Computed values

Formula & Space group & Case & Functional & Result & experiment \\
\hline
Na$_2$MgGeS$_4$ & #121 & - & r2SCAN & crystal density 2.72 g/cc; energy above the convex hull of competing phases 37 meV/atom; cohesive energy per atom 3.58 eV per atom & - \\
AgAl2PSe2 & I-4m2 & temperature: 300, doping: 19 & r2SCAN with spin-orbit coupling & electron conductivity effective mass at 300 K and a carrier concentration of 10¹⁹ cm⁻³ 0.31 m0; n-type PF_max (300 K, τ = 10 fs) 2.7 μW/(cm K²); n-type PF_max (best axis, 300 K, τ = 10 fs) 4.0 μW/(cm K²); m*$_{cond}$ (10¹⁹ holes/cm³, 300 K) 1.20 m0; p-type power factor maximised over carrier concentration at 300 K for a 10 fs scattering time 37.3 μW/(cm K²); best-axis power factor S²σ at optimal hole doping at 300 K for a relaxation time of 10 fs 54.6 μW/(cm K²) & - \\
YTiNbO$_6$ & #14 & - & r2SCAN, of the electrons alone, at long wavelengths & refractive index (RI) 2.316; Δn 0.167 & - \\
SrS$_4$O$_{13}$ & #1 & - & r2SCAN & static ε$_r$ 5 & - \\
LiYPd$_2$As$_2$ & #194 & - & PBEsol & electron-phonon-coupling-weighted log-average phonon energy 10.8 meV; London penetration depth λ$_L$ in the clean limit 55 nm; intrinsic coherence length ξ$_0$ 242 nm; Fermi-surface variation of the superconducting energy gap Δ 57 %; twice the first moment of the Eliashberg function α²F(ω) 127 meV² & - \\
Na$_3$HO & #186 & - & rev-vdW-DF2 & crystal density 1.79 g/cc & - \\
cubic K$_2$TeBr$_6$ & - & - & HSE06 & calculated E$_{gap}$ 2.4 eV & K2TeBr6 (P21/c): optical gap 2.17 eV (optical) \\
Ag$_3$CuBr$_4$ & #215 & - & r2SCAN & ε$_{elec}$ from r2SCAN 4.53 & - \\
Ba$_2$PbTiO$_6$ & #225 & - & r2SCAN & pressure dependence of the mean index of refraction d⟨n⟩/dP -6.63 10⁻³ per GPa; maximum stress-optic coefficient 4.71 per TPa; maximum M$_2$ (longitudinal acoustic mode) 5.66 10⁻¹⁵ s³/kg; Brillouin figure (n⁷p²/ρv)_max 246.7 10⁻⁹ m² s/kg & - \\
KBa2In3Br8 & P1 & - & r2SCAN+rVV10 & formation energy per atom -1.7 eV per atom & - \\
KGa2AsSe2 & P-4m2 & - & r2SCAN+rVV10 & formation energy per atom -0.9 eV per atom & - \\
Ba$_4$Ti$_5$P$_2$O$_9$ & #123 & - & r2SCAN & photon-energy span of the hyperbolic band 0.02 eV; C*$_{ab}$ 7; perceptual lightness L* 49; a* (CIE 1976 L*a*b*) -1; b* value -7; lowest plasma energy E$_p$ over electric-field directions 0.39 eV & - \\